First-principles data

We ran DFT (PBEsol) on Au1 Cu2 In1 Sn8 (I4/mmm) and found that its volume is 24.5 Å³/atom.
When Cr1 Ge1 Zr1 (I4/mmm) is calculated with SevenNet-0 (machine-learned potential), the volume is 16.3 Å³/atom.
When Cd1 Te1 (F-43m) is measured, the volume is 34.01 Å³/atom (diffraction). We ran HSE06 hybrid DFT on Cd1 Te1 (P4_2/mnm) and found that its volume is 37.3 Å³/atom.
When ScHf3Ta2 (P-62m) is calculated with rev-vdW-DF2, the volume is 20.9 Å³/atom.
We ran r²SCAN0 on Cd2 Mg3 Se6 Zn1 (P1) and found that its volume is 26.2 Å³/atom.
When ordered In2.5Ga0.5S4 (I-4) (at 2 GPa) is calculated with DFT-LDA, the volume is 20.8 Å³/atom.
We ran DFT-LDA on ordered In0.5Al0.5P (R3m) (+1% biaxial strain in the (11-20) plane) and found that its volume is 22.7 Å³/atom.
We ran r²SCAN+SOC on Mo1 Ta1 Ti1 W1 (P4mm) and found that its volume is 16.3 Å³/atom.
When Al2 Ga2 In1 Sb5 (I-4m2) is calculated with DFT (PBEsol), the volume is 30.0 Å³/atom.
We ran SevenNet-0 (machine-learned potential) on Pd5 Ru1 (P-62m) and found that its volume is 15.3 Å³/atom.
When Au1 Ni1 Sr1 Zn2 (Cmcm) is calculated with AM05, the volume is 19.0 Å³/atom.
When F6 Si1 Sr1 (Fm-3m) is calculated with SevenNet-0 (machine-learned potential), the volume is 17.7 Å³/atom.
When TaWSe3Te (P3m1) is calculated with r²SCAN+rVV10, the volume is 22.7 Å³/atom.
When Pd1 V1 (Pmma) is calculated with HISS, the volume is 13.9 Å³/atom.
As measured, unstrained PbO2 (Pbcn) has a volume of 13.49 Å³/atom (diffraction). When alpha-PbO2 (Pbcn) (-1% uniaxial strain along [100]) is calculated with DFT-LDA, the volume is 13.3 Å³/atom.
We ran mBEEF on Al1 Ga2 N4 Sc1 (Cmmm) and found that its volume is 9.6 Å³/atom.
When Ca1 S2 Sn1 (P4/mmm) is calculated with PET-OMAD-S (machine-learned potential), the volume is 23.1 Å³/atom.
When Ag1 Al2 Cu1 Te4 (I-4) (+2% biaxial strain in the (100) plane) is calculated with PET-OMAD-S (machine-learned potential), the volume is 28.8 Å³/atom.
Measurements on unstrained Ta (Im-3m) find a volume of 18.06 Å³/atom (diffraction). When Ta (Im-3m) (+1% uniaxial strain along [001]) is calculated with PET-OMat-S (machine-learned potential), the volume is 18.3 Å³/atom.
When Ti2ZnN (P63/mmc) (-1.2% uniaxial strain along [1-100]) is calculated with MACE-MPA-0 (machine-learned potential), the volume is 13.3 Å³/atom.
When F1 O4 Rb3 (I4/mmm) is calculated with HSEsol, the volume is 19.4 Å³/atom.
Experiment gives F3 Sb1 (Ama2) at ambient pressure a volume of 16.76 Å³/atom (diffraction). We ran HSE06+D3 on F3 Sb1 (Ama2) (at 1.5 GPa) and found that its volume is 15.4 Å³/atom.
We ran PET-OMat-S (machine-learned potential) on Pt3 W1 Zn2 (P4/mmm) and found that its volume is 15.0 Å³/atom.
We ran MACE-MPA-0 (machine-learned potential) on Cs1 K1 S1 (P6_3/mmc) and found that its volume is 35.8 Å³/atom.
We ran TM on Cs2 Mg2 O7 Si2 (P-31m) and found that its volume is 12.8 Å³/atom.
We ran r2SCAN meta-GGA on Ag2 Be1 Ge1 Se1 Te3 (P1) (+3% biaxial strain in the (001) plane) and found that its volume is 27.6 Å³/atom.
When C2 Mg1 Sb1 V4 (P-6m2) is calculated with r2SCAN meta-GGA, the volume is 13.6 Å³/atom.
When Al5 As3 P1 Sb1 (Imm2) is calculated with SCAN+rVV10, the volume is 23.4 Å³/atom.
We ran HSE06 hybrid DFT on Ag1 Al1 Hg2 S4 (I-42m) and found that its volume is 23.6 Å³/atom.
When Cs1 F6 K1 Zr1 (P312) (-3% biaxial strain in the (10-10) plane) is calculated with DFT-LDA, the volume is 20.5 Å³/atom.
When BiTeF (P63mc) (-2% biaxial strain in the (0001) plane) is calculated with HSE06 hybrid DFT, the volume is 28.8 Å³/atom.
When MgTiCuZn (F-43m) is calculated with r2SCAN meta-GGA, the volume is 15.1 Å³/atom.